{"formula": "ZrRhPdAu", "sg": "Pmmm", "case": "+1.6% axial strain along [010] at fixed cross-section", "xc": "PET-MAD-S 1.6 (machine-learned potential)", "remark": "without LO-TO splitting", "maximum zone-center phonon frequency (no LO-TO splitting) [cm^-1]": 182}
{"formula": "Hf6PtAl2", "sg": "P-62m", "case": "8 GPa", "xc": "DFT-r2SCAN", "remark": "without LO-TO splitting", "maximum zone-center phonon frequency (no LO-TO splitting) [cm^-1]": 346}
{"formula": "Cs2Al2P2S", "sg": "C2/m", "case": "-1% equibiaxial strain in (001)", "xc": "DFT-HSE06", "remark": "without LO-TO splitting", "maximum zone-center phonon frequency (no LO-TO splitting) [cm^-1]": 448}
{"formula": "CsMgAgS2", "sg": "Cmme", "case": "+3% (010) biaxial strain, out-of-plane dimension fixed", "xc": "DFT-PBEsol", "remark": "without LO-TO splitting", "maximum zone-center phonon frequency (no LO-TO splitting) [cm^-1]": 364}
{"formula": "beta-PtAl", "xc": "rVV10+SOC", "remark": "without LO-TO splitting", "maximum zone-center phonon frequency (no LO-TO splitting) [cm^-1]": 210}
{"formula": "YScPdPt", "sg": "Amm2", "xc": "PET-OMat-S (machine-learned potential)", "remark": "without LO-TO splitting", "maximum zone-center phonon frequency (no LO-TO splitting) [cm^-1]": 193}
{"formula": "Ag2LaAs2", "sg": "P-3m1", "xc": "DFT-PBEsol", "remark": "without LO-TO splitting", "maximum zone-center phonon frequency (no LO-TO splitting) [cm^-1]": 178}
{"formula": "Sr8RuRh3", "sg": "Pm-3m", "xc": "MACE-MPA-0 (machine-learned potential)", "remark": "without LO-TO splitting", "maximum zone-center phonon frequency (no LO-TO splitting) [cm^-1]": 126}
{"formula": "IrPTe", "sg": "Pmn2_1", "xc": "PET-OMat-S+D3(BJ) (machine-learned potential)", "remark": "without LO-TO splitting", "maximum zone-center phonon frequency (no LO-TO splitting) [cm^-1]": 418}
{"formula": "V3Cr2W7", "sg": "Immm", "case": "+3.6% biaxial strain in the (100) plane", "xc": "DFT-r2SCAN", "remark": "without LO-TO splitting", "maximum zone-center phonon frequency (no LO-TO splitting) [cm^-1]": 300}
{"formula": "Al3B3P4As2", "sg": "P3m1", "xc": "DFT-PBEsol", "remark": "without LO-TO splitting", "maximum zone-center phonon frequency (no LO-TO splitting) [cm^-1]": 743}
{"formula": "sodium alanate (NaAlH4)", "sg": "Cmcm", "case": "lattice fixed to that of NaGaH4", "xc": "DFT-PBEsol", "remark": "without LO-TO splitting", "maximum zone-center phonon frequency (no LO-TO splitting) [cm^-1]": 1797, "experimental value": "unstrained NaAlH4 (I41/a): highest zone-centre phonon 1762 cm⁻¹ (Raman)"}
{"formula": "IrPdCuGa", "sg": "F-43m", "case": "+1% biaxial strain in the (001) plane", "xc": "DFT-PBEsol", "remark": "without LO-TO splitting", "maximum zone-center phonon frequency (no LO-TO splitting) [cm^-1]": 215}
{"formula": "Pt4Pd3Si", "sg": "I4/mmm", "case": "applied [110]–[001] shear of +2.25%", "xc": "DFT-r2SCAN", "remark": "without LO-TO splitting", "maximum zone-center phonon frequency (no LO-TO splitting) [cm^-1]": 252}
{"formula": "In3GaAs2Sb2", "sg": "C2/m", "xc": "DFT-PBEsol", "remark": "without LO-TO splitting", "maximum zone-center phonon frequency (no LO-TO splitting) [cm^-1]": 159}
{"formula": "InGa3Al2As6", "sg": "Cm", "xc": "DFT-HSE06", "remark": "without LO-TO splitting", "maximum zone-center phonon frequency (no LO-TO splitting) [cm^-1]": 365}
{"formula": "SnPtS2Te2", "sg": "P3m1", "case": "+2% biaxial strain in the (0001) plane, other dimensions held", "xc": "r2SCAN+D3(BJ)", "remark": "without LO-TO splitting", "maximum zone-center phonon frequency (no LO-TO splitting) [cm^-1]": 292}
{"formula": "Ta4Ni3", "sg": "P6/mmm", "xc": "DFT-PBEsol", "remark": "without LO-TO splitting", "maximum zone-center phonon frequency (no LO-TO splitting) [cm^-1]": 333}
{"formula": "Cu3Au-type VIr3", "case": "+1.5% strain applied along the [001] axis", "xc": "DFT-r2SCAN", "remark": "without LO-TO splitting", "maximum zone-center phonon frequency (no LO-TO splitting) [cm^-1]": 184}
{"formula": "KLaSe2", "sg": "P63/mmc", "xc": "BEEF-vdW", "remark": "without LO-TO splitting", "maximum zone-center phonon frequency (no LO-TO splitting) [cm^-1]": 189}
{"formula": "hexagonal diamond silicon", "sg": "P6_3/mmc", "xc": "PET-OMat-S (machine-learned potential)", "remark": "without LO-TO splitting", "maximum zone-center phonon frequency (no LO-TO splitting) [cm^-1]": 506, "experimental value": "highest zone-centre phonon 516 cm⁻¹ (4-layer polytype, powder, Raman at room temperature)"}
{"formula": "YCuOS", "sg": "P4/nmm", "xc": "DFT-r2SCAN", "remark": "without LO-TO splitting", "maximum zone-center phonon frequency (no LO-TO splitting) [cm^-1]": 554}
{"formula": "Cs2NaInF6", "sg": "Fm-3m", "xc": "DFT-HSE06", "remark": "without LO-TO splitting", "maximum zone-center phonon frequency (no LO-TO splitting) [cm^-1]": 477}
{"formula": "ZrRu2Si", "sg": "Fm-3m", "case": "1.5 GPa", "xc": "DFT-r2SCAN", "remark": "without LO-TO splitting", "maximum zone-center phonon frequency (no LO-TO splitting) [cm^-1]": 264}
{"formula": "CsLiCdS2", "sg": "P3m1", "xc": "DFT-PBEsol", "remark": "without LO-TO splitting", "maximum zone-center phonon frequency (no LO-TO splitting) [cm^-1]": 324}
{"formula": "ZnAlPSe", "sg": "R3m", "case": "+1.6% biaxial strain in the (0001) plane", "xc": "DFT-PBEsol", "remark": "without LO-TO splitting", "maximum zone-center phonon frequency (no LO-TO splitting) [cm^-1]": 419}
{"formula": "GaAlN2", "sg": "R3m", "case": "+2% biaxial strain in the (10-10) plane, other dimensions held", "xc": "DFT-r2SCAN", "remark": "without LO-TO splitting", "maximum zone-center phonon frequency (no LO-TO splitting) [cm^-1]": 762}
{"formula": "Ta5NbC4", "sg": "P4/m", "case": "6 GPa", "xc": "DFT-HSE06", "remark": "without LO-TO splitting", "maximum zone-center phonon frequency (no LO-TO splitting) [cm^-1]": 594}
{"formula": "Nb2CuGe", "sg": "P4/mmm", "xc": "DFT-r2SCAN", "remark": "without LO-TO splitting", "maximum zone-center phonon frequency (no LO-TO splitting) [cm^-1]": 273}
{"formula": "Rh3In4", "sg": "Cmmm", "xc": "DFT-PBEsol", "remark": "without LO-TO splitting", "maximum zone-center phonon frequency (no LO-TO splitting) [cm^-1]": 216}
{"formula": "WMo3Se8", "sg": "P-6m2", "case": "+0.75% strain applied along the [11-20] axis", "xc": "rVV10", "remark": "without LO-TO splitting", "maximum zone-center phonon frequency (no LO-TO splitting) [cm^-1]": 330}
{"formula": "NbTa2", "sg": "Fd-3m", "xc": "PET-MAD-S 1.6 (machine-learned potential)", "remark": "without LO-TO splitting", "maximum zone-center phonon frequency (no LO-TO splitting) [cm^-1]": 285}